Simulation summary

Formula	Symmetry	Functional	Result	experiment
tetragonal LaNbS$_4$	I4/mcm	r2SCAN+rVV10	computed E$_g$^dir 0.86 eV	-
orthorhombic Cs$_2$NiO$_3$	Cmcm	HSE06	computed E$_g$^dir 1.97 eV; density 4.55 g/cm³; formation energy with respect to competing phases 129 meV per atom	-
Cs6MgGe8	Fmm2	HSE06	computed E$_g$^dir 1.88 eV; computed energy gap including spin-orbit interaction 1.86 eV; density 4.04 g/cm³; formation energy with respect to competing phases -24 meV per atom	-
triclinic Rh$_2$GeS$_5$	P-1	r2SCAN+rVV10	computed E$_g$^dir 0.43 eV	-
monoclinic SnGeS$_3$	P2$_1$/m	HSE06	computed E$_g$^dir 1.47 eV; computed energy gap including spin-orbit interaction 1.37 eV	SnGeS3 (monoclinic): band gap = 2.23 eV; SnGeS3 (P21/c): band gap = 2.23 eV
cubic Tl$_3$CuTeSe	I2$_1$3	HSE06+D3	computed E$_g$^dir 0.25 eV; computed energy gap including spin-orbit interaction 0.00 eV; density 7.50 g/cm³; formation energy with respect to competing phases 194 meV per atom	-
trigonal Bi$_2$SbTe$_5$	P-3m1	r2SCAN+rVV10	computed E$_g$^dir 0.49 eV	-
tetragonal ZnSeBr$_4$	I-4	HSE06	computed E$_g$^dir 2.98 eV; computed energy gap including spin-orbit interaction 2.89 eV	-
orthorhombic Li$_2$BON	Pmmn	HSE06	computed E$_g$^dir 4.91 eV	-
CrWO3	R-3	r2SCAN+U	computed E$_g$^dir 2.42 eV	-
monoclinic Mo$_5$O$_{14}$Cl$_2$	P2$_1$	HSE06	computed E$_g$^dir 2.94 eV	-
NiV6Te6	P-62m	HSE06	computed E$_g$^dir 1.00 eV	-
C-type Y$_2$O$_3$	-	r2SCANh	computed E$_g$^dir 5.51 eV; computed energy gap including spin-orbit interaction 5.48 eV; density 5.05 g/cm³; formation energy with respect to competing phases -572 meV per atom	band gap = 5.6 eV (approximate), band gap = 5.6 eV (approximate value), density = 5.01 g/cm³ (cubic, Mn2O3 type, X-ray cell dimensions)
hexagonal KPbP	P6$_3$mc	HSE06	computed E$_g$^dir 1.03 eV	-
Cr2SiO4	Fddd	HSE06	computed E$_g$^dir 4.16 eV	-
CaAl2S4	Pc	r2SCANh	computed E$_g$^dir 4.97 eV; density 2.21 g/cm³; formation energy with respect to competing phases 67 meV per atom	CaAl2S4 (Fddd): optical gap = 4.83 eV (at 13 K, by optical absorption, on a single crystal)